Task: estimate the r2SCAN result for anti-CdI2-type dititanium oxide (shear strain of +6.75% between the [0001] and [1-100] directions).
Answer: D(E) averaged from about 0.2 eV below to about 0.2 eV above E_F 0.342 states/eV per atom, Fermi velocity averaged over the Fermi surface 4.110 10⁵ m/s, E_strain 19.35 meV atom⁻¹ and shear stress 7.186 GPa

Task: estimate the rVV10 result for fcc neptunium dihydride ((001) biaxial strain, ε_∥ = +2.4%, ε_⊥ = 0) (remark: not the ground state).
Answer: D(E) averaged from about 0.2 eV below to about 0.2 eV above E_F 1.391 states/eV per atom, Fermi velocity averaged over the Fermi surface 1.302 10⁵ m/s, spin polarisation near the Fermi level 73.15 %, largest atomic spin magnetic moment 3.166 μB, E_strain 7.444 meV atom⁻¹ and average of the two in-plane principal stresses (tension taken as positive) 3.570 GPa

Task: estimate the r2SCAN+rVV10 result for hexagonal palladium silicide in No. 189 ((10-10)-plane biaxial strain: +2%).
Answer: D(E) averaged from about 0.2 eV below to about 0.2 eV above E_F 0.207 states/eV per atom, E_strain 4.867 meV atom⁻¹ and average of the two in-plane principal stresses (tension taken as positive) 2.705 GPa

Q: What does r2SCAN give for cubic Co4CuSe8 in No. 216 ((111)-plane biaxial strain: +1%)?
A: The lattice constant a is 9.909 angstrom, the ρ_calc is 6.359 g/cm3, the mean distance to the closest neighbouring atom is 2.346 angstrom, the distance from selenium to the closest atom in its first coordination shell is 2.340 angstrom, the maximum first-shell bond length around selenium is 2.399 angstrom and the out-of-plane strain normal to (111) is -1.051 %.

Task: estimate the LDA result for A15 V3Pd in Pm-3n.
Answer: V/N 13.1 Å³/atom
Experimentally, it has a volume of 14.07 Å³/atom (diffraction).

Q: What does PBEsol give for cubic cesium hydride in No. 221 ((111)-plane biaxial strain: +1%)?
A: The lattice constant a is 3.746 angstrom, the ρ_calc is 4.232 g/cm3, the mean distance to the closest neighbouring atom is 3.205 angstrom, the distance from hydrogen to the closest atom in its first coordination shell is 3.205 angstrom, the maximum first-shell bond length around hydrogen is 3.256 angstrom and the out-of-plane strain normal to (111) is -0.774 %.
As measured, unstrained CsH (Pm-3m) has a = 3.82 Å (powder, 100 K). As measured, unstrained CsH (cubic, Fm-3m) has a density of 3.42 g/cm³ (298 K).

Q: What does r2SCAN give for CrCuPd6 in P4/mmm (remark: not the ground state)?
A: The D(E) averaged from about 0.2 eV below to about 0.2 eV above E_F is 1.272 states/eV per atom, the spin polarisation near the Fermi level is 28.58 % and the largest atomic spin magnetic moment is 3.262 μB.

Q: What does PET-OMAD-S (machine-learned potential) give for tetragonal ordered CdGe0.5Si0.5N2 in No. 121?
A: The V/N is 12.3 Å³/atom.

Q: What does HSE06 give for rhombohedral TiAlO3 in No. 160?
A: The V/N is 10.4 Å³/atom.

Task: estimate the PBE0@PBE result for orthorhombic WTeO6 in No. 65.
Answer: calculated direct gap E_g,dir 3.572 eV

Task: estimate the HSE06 result for rhombohedral LaPdCuCd in No. 160 (at the lattice parameters of LaPdCuZn).
Answer: calculated E_gap 0.00 eV

Task: estimate the r2SCAN50 result for triclinic C2INO in No. 2.
Answer: calculated direct gap E_g,dir 5.628 eV

Task: estimate the rVV10 result for α-Bi2SeO5 in Aem2 (+4.5% biaxial strain in the (010) plane).
Answer: V/N 17.4 Å³/atom
Experimentally, unstrained Bi2SeO5 (Aem2) has a volume of 15.91 Å³/atom (293 K, diffraction).

Q: What does HISS give for hexagonal Zr3Pd2PtIn3 in No. 189?
A: The D(E) averaged from about 0.2 eV below to about 0.2 eV above E_F is 0.241 states/eV per atom.

Q: What does r2SCAN give for Hf2Ta6SiGe3 in C2?
A: The D(E) averaged from about 0.4 eV below to about 0.4 eV above E_F is 0.525 states/eV per atom.

Task: estimate the HISS result for triclinic C12H16Cl4N2O6Pt in No. 2 (at a pressure of 2 GPa).
Answer: m_e* 1.71 m_e

Q: What does r2SCAN+D3(BJ)-ATM+SOC give for tetragonal LaAu4Cd3 in No. 123 (remark: doubtful: it includes the strain energy of another functional's geometry)?
A: The enthalpy of formation is -0.32 eV/atom.

Q: What does PBEsol give for monoclinic ordered Sr0.5Ca0.5Cu2O3 in No. 11 (remark: without LO-TO splitting)?
A: The highest phonon wavenumber at q = 0 (without LO–TO splitting) is 701 cm-1.

Task: estimate the PET-OMAD-S (machine-learned potential) result for Cr3Si-type trimolybdenum silicide (uniaxially strained by -3% along [001]).
Answer: V/N 14.1 Å³/atom
In experiments on unstrained Mo3Si (Pm-3n), the volume is 14.61 Å³/atom (diffraction).

Task: estimate the HSE06+D3(BJ) result for triclinic C8H6N2O2Te4 in No. 2 ((010)-plane biaxial strain: +2%).
Answer: calculated E_gap 0.18 eV

Task: estimate the r2SCAN result for tetragonal Ir4HgGa3 in No. 123.
Answer: lattice constant a 4.210 angstrom, unit cell dimension c 6.685 angstrom, ρ_calc 16.52 g/cm3 and mean distance to the closest neighbouring atom 2.641 angstrom

Q: What does r2SCAN give for Ni7Pt2 in P-62m?
A: The net magnetization is 0.68 μ_B/atom.

Task: estimate the r2SCAN+rVV10 result for monoclinic C14H24N2NiO15P4 in No. 15.
Answer: V/N 9.2 Å³/atom
Experimentally, it has a volume of 9.56 Å³/atom (293 K, diffraction).

Task: estimate the PBEsol result for tetragonal Fe4CoMn3 in No. 123 (remark: doubtful).
Answer: V/N 10.4 Å³/atom

Task: estimate the PET-OMat-S (machine-learned potential) result for tetragonal Ti2Co3Ni2Al3 in No. 99 (at a pressure of 6 GPa).
Answer: V/N 12.0 Å³/atom

Task: estimate the r2SCAN result for R-Nb2O5 in C2/m (+1.5% biaxial strain in the (100) plane, other dimensions held).
Answer: hole effective mass (harmonic mean over directions) 2.000 m_e

Q: What does HSE06 give for orthorhombic ScBiO4 in No. 65?
A: The V/N is 12.8 Å³/atom.

Task: estimate the PBEsol result for orthorhombic Y3NbO7 in No. 63.
Answer: lowest Γ-point phonon frequency excluding acoustic modes (imaginary reported as negative) -98.31 cm-1, mean electronic dielectric constant ε_∞ 4.994 and static refractive index n(0) averaged over directions 2.235

Q: What does HSE06+D3 give for H2AlCl5 in P1 (remark: doubtful)?
A: The hole effective mass (harmonic mean over directions) is 5.534 m_e.

Q: What does LDA give for tetragonal FeIr4In3 in No. 123 ((001)-plane biaxial strain: +1.2%)?
A: The V/N is 15.5 Å³/atom.

Task: estimate the PBEsol result for NbMn2Fe in P4/mmm (on the lattice of NbRu2Fe).
Answer: D(E) averaged from about 0.2 eV below to about 0.2 eV above E_F 1.428 states/eV per atom, Fermi velocity averaged over the Fermi surface 2.388 10⁵ m/s, spin polarisation near the Fermi level 9.24 %, largest atomic spin magnetic moment 2.295 μB, magnetocrystalline anisotropy energy density (positive for an easy axis) -0.061 MJ/m³ and orbital moment m_orb of the most strongly magnetic element 0.058 μB

Q: What does MS1 give for Co4NiAl3 in P4mm?
A: The D(E) averaged from about 0.2 eV below to about 0.2 eV above E_F is 0.440 states/eV per atom, the spin polarisation near the Fermi level is -19.10 % and the largest atomic spin magnetic moment is 1.990 μB.